Simulation summary

HSE06@PBE run on MgHgSi2S5O [P1] finished: calculated band gap = 1.69 eV
r²SCAN run on Sb2AsS2 [C2/m], neutral V_As, 30-atom cell finished: average displacement of first-nearest-neighbor atoms away from the defect site = -0.067 Å, displacement d_max of the most displaced host atom = 1.001 Å
PBE+D3(BJ) run on InTe [P63/mmc], neutral Te vacancy, 32-atom cell finished: average displacement of first-nearest-neighbor atoms away from the defect site = -0.348 Å, displacement d_max of the most displaced host atom = 0.359 Å
PBE0@PBE run on beta-GaSe [P63/mmc], 2D form, 3 layers finished: calculated band gap = 2.65 eV; vs experiment: GaSe (P63/mmc): band gap = 3.0 eV (film, doped, 2 layers, 77 K, scanning tunnelling spectroscopy)
PBE run on Fe2CoPd [P4/mmm], (110) slab, 3.9 Å film finished: vacuum work function = 4.64 eV
PBEsol run on Cd4SO3 [Pm-3m] finished: Voigt–Reuss–Hill shear modulus = 45.98 GPa, isotropic Young's modulus in the Voigt–Reuss–Hill (VRH) scheme = 122.4 GPa, largest normal-mode wavenumber at the simulation cell's Brillouin-zone center = 374.8 1/cm, Hill-averaged Poisson ratio = 0.331, longitudinal sound speed in the polycrystalline material = 4.919 km/s, polycrystalline shear wave velocity = 2.474 km/s
PBEsol run on La2Sb [I4/mmm], As_Sb, 1 in 10 finished: energy of substitution = -0.18 eV
r²SCAN run on Pt2Al3 [P-3m1], Ga_Al (11-fold site), under -0.8% of biaxial strain in the (0001) plane, 1 in 27 (remark: doubtful: it includes the strain energy of another functional's geometry) finished: energy of substitution = 0.71 eV
PBE run on AgInTe2 [I-42d], neutral Te-on-In antisite, 32-atom cell, from the pure elements (remark: doubtful) finished: formation enthalpy = 2.15 eV
PBE run on BaTaAu4Al4 [P4mm], neutral Au_Al (site 2 of 3), 30-atom cell, from the pure elements finished: formation enthalpy = 0.31 eV
PBEsol run on scheelite LaNbO4, (001) slab, 8.6 Å film finished: calculated band gap = 3.92 eV; vs experiment: bulk LaNbO4 (monoclinic fergusonite, C2/c): band gap = 4.35 eV (powder, UV-vis diffuse reflectance)
r²SCAN+D3(BJ) run on Sn2SSe2Te [Pm], 2D form, 2 layers finished: cleavage energy Ecl = 0.30 J/m²
PBE run on cubic KBH4 [F-43m] (remark: doubtful) finished: volume = 12.3 A^3/atom; vs experiment: KBH4 (P42/nmc): volume = 12.01 Å³/atom (diffraction)
optB88-vdW run on LiScS2 [R-3m] (remark: doubtful: it includes the strain energy of another functional's geometry) finished: formation enthalpy = -2.09 eV atom⁻¹
MACE-MPA-0 (machine-learned potential) run on CaPd2Ge2 [I4/mmm] finished: volume = 19.2 A^3/atom
SevenNet-l3i5 (machine-learned potential) run on CoCuAl [F-43m], (110) slab, 9.8 Å film (remark: doubtful: the cells may differ in a second way, such as a distortion that only some of them made, so their differences needn't come from the stated change) finished: surface formation energy = 0.77 J/m²
PBEsol run on WMnAs [P4/nmm], (100) slab, 9.4 Å film (remark: doubtful) finished: calculated band gap = 0.00 eV
MACE-MPA-0 (machine-learned potential) run on MoCrTe4 [P-6m2], neutral V_Te (next to 3 Cr), 24-atom cell, from the pure elements (remark: doubtful: it includes the strain energy of another functional's geometry) finished: formation enthalpy = 0.46 eV
vdW-DF-cx run on In4TeSeS2 [Cm], 2D form, 1 layer (remark: doubtful) finished: CBM depth below vacuum = 4.10 eV
PBEsol run on beta-SnTe (remark: doubtful: the k-points may have missed a band edge, or a crossing of bands) finished: calculated occupied-unoccupied gap = 0.036 eV
PBE run on HfTiH4 [R-3m] finished: min. optical phonon freq. at Γ (imag. as negative) = 156.6 1/cm
PET-OMat-S (machine-learned potential) run on Ir2PtPdSi4 [Pm] finished: volume = 14.8 A^3/atom
PBEsol run on Cs3CuO [P63/mmc], Cl_O, 1 in 6 finished: cell length a = 7.826 Å, cell length c = 7.238 Å, mean dopant-site bond length (CN = 6) = 3.260 Å, change in average atomic volume = 5.427 %
PBE run on CdHgSSe [P3m1] finished: cell length a = 4.318 Å, cell length c = 7.043 Å, mass density = 6.190 g cm⁻³, mean nearest-neighbour (NN) spacing = 2.610 Å, min. internuclear distance = 2.577 Å